Simulation summary

- orthorhombic AgKO2 (space group Pmmm): PBEsol+D3(BJ) (remark: doubtful: it includes the strain energy of another functional's geometry) E_form -0.75 eV atom⁻¹
- Al2Sn2O7 (space group C2/c): DFT-PBEsol me* 0.34 m_e
- monoclinic Fe2Ba2AgN3 (space group Cc): DFT-PBEsol E_form -0.49 eV atom⁻¹
- cubic IrRbCs2O6 (space group Fm-3m): DFT-PBEsol Poisson's ratio (Voigt–Reuss–Hill average) 0.328, longitudinal wave speed cL in a polycrystal 3.219 km s⁻¹, transverse wave speed cT in a polycrystalline solid 1.628 km s⁻¹, elastic-constant Debye temperature TD 203.8 K
- rosiaite-type NiSb2O6 (space group P-31m), under 6 GPa pressure: optB88-vdW max. atomic spin moment ms 1.618 μB; vs experimental value: NiSb2O6 (P42/mnm) at ambient pressure: ordered moment 1.6 μB (for Ni, 1.5 K, neutron powder diffraction)
- monoclinic ordered Sr0.5Ca0.5N2 (space group C2): PET-OMAD-S (machine-learned potential) bulk modulus K 67 GPa
- rhombohedral BiCoO (space group R-3m): DFT-r2SCAN density 9.350 g/cm3, mean NN distance 2.353 Å, cell parameter a 3.364 Å, unit cell dimension c 30.86 Å, average of the 4 shortest interatomic distances from the Co site 2.002 Å
- hexagonal ZrSe (space group P6_3/mmc): DFT-PBEsol E_form -1.41 eV atom⁻¹
- Mg4Pt2PdZn (space group R-3m): r2SCAN+rVV10+SOC N(E) within ~0.2 eV of EF 0.322 states/eV per atom
- orthorhombic Bi2GeO5 (space group Cmc2_1), uniaxial strain ∥ [010]: -3.6%, transverse dimensions constant: DFT-r2SCAN mean NN distance 1.961 Å, shortest O–X distance (X in the first shell) 1.728 Å, maximum distance from O to its first-shell neighbors 2.750 Å
- chalcopyrite CuGaTe2 (space group I-42d): TPSS (remark: doubtful: it includes the strain energy of another functional's geometry) E_form -0.22 eV atom⁻¹; vs experimental value: formation enthalpy -168.2 kJ/mol
- orthorhombic In5PAs3Sb (space group Imm2): DFT-r2SCAN E_form -0.34 eV atom⁻¹
- trigonal TaHf5GeC3 (space group P3m1): r2SCAN-L N(E) within ~0.2 eV of EF 0.471 states/eV per atom
- tetragonal Cu2SiS4 (space group I-42m), using the Cu2SiSe4 cell parameters: DFT-r2SCAN N(E) within ~0.2 eV of EF 1.145 states/eV per atom
- hexagonal Ni5Co (space group P-62m), (0001) biaxial strain, ε = +1%: DFT-PBEsol cell volume per atom 10.5 A^3/atom
- monoclinic Ga8Si3GeO4 (space group C2), +3% (100) biaxial strain, out-of-plane dimension fixed: DFT-r2SCAN mean NN distance 2.188 Å, shortest Ga–X distance (X in the first shell) 2.111 Å, maximum distance from Ga to its first-shell neighbors 2.138 Å
- orthorhombic Co5Nb (space group Cmmm), ferromagnetic: DFT-r2SCAN magnetic moment per atom 1.07 μ_B/atom
- GeC (space group R3m): PET-OMAD-S (machine-learned potential) cell volume per atom 11.9 A^3/atom
- tetragonal InMgN (space group P4/nmm): DFT (LDA) N(E) within ~0.2 eV of EF 0.583 states/eV per atom
- tetragonal Pb2Pd2Y (space group I4/mmm): LAK (remark: doubtful: it relaxed to a cell whose proportions differ from the given one's by over 8%) N(E) within ~0.2 eV of EF 0.661 states/eV per atom
- trigonal Ga4NP2As (space group P3m1), under 7.5 GPa pressure: MS2 N(E) within ~0.2 eV of EF 0.049 states/eV per atom
- Na4LiI5 (space group R-3m): mBJ (remark: doubtful) directionally averaged hole effective mass (harmonic mean) 1.295 m_e
- orthorhombic ZnMn3Ca4 (space group Pmm2), under 1.5 GPa pressure: DFT-r2SCAN maximum distance from Zn to its first-shell neighbors 2.662 Å, relative volume variation -4.938 %
- Co2B (space group I4/mcm): DFT-PBEsol cell volume per atom 8.4 A^3/atom; vs experimental value: volume 8.85 Å³/atom (diffraction)